First-principles data

HSE predicts that monoclinic Yb₂OS₂ [P2₁/c] (remark: 4f levels left out) has a theoretical minimum direct energy gap of 3.815 eV.
LDA predicts that a (11-20) slab of hexagonal SrLiP [P-6m2] (8.5 Å thick layer) has an IP of 3.14 eV.
N12 gives a neutral Cu monovacancy (4-fold site) in orthorhombic Cu₄La₂CaSi₄ [Immm] (33-atom supercell) an electronic DOS in a window of about ±0.4 eV centered on the Fermi energy of 0.487 states/eV per atom.
r²SCAN predicts that triclinic Mo₂Cu₃O₉ [P-1] has a maximum atom-resolved spin moment of 0.690 μB. In experiments on Mo2Cu3O9 (monoclinic P2_1/m, P21/m), the ordered moment is 0.69 μB (for Cu, 1.6 K, neutron powder diffraction).
r2SCAN+SOC predicts that a (0 1 0) slab of monoclinic Zr₂Hf₅N₂ [C2/m] (6.6 Å thick layer) has an electronic DOS in a window of about ±0.2 eV centered on the Fermi energy of 0.819 states/eV per atom.
GGA-PBEsol gives rhombohedral CrNaSe₂ [R3m] a hole effective mass mh* harmonically averaged over directions of 3.898 mₑ.
r2SCAN+rVV10 predicts that Ruddlesden-Popper Fe₂Sr₃O₆ (remark: not the ground state) has a theoretical bandgap energy of 0.00 eV.
r²SCAN predicts that trigonal Al₂Nb₇HfC₆ [P3m1] has an electronic DOS in a window of about ±0.4 eV centered on the Fermi energy of 0.239 states/eV per atom.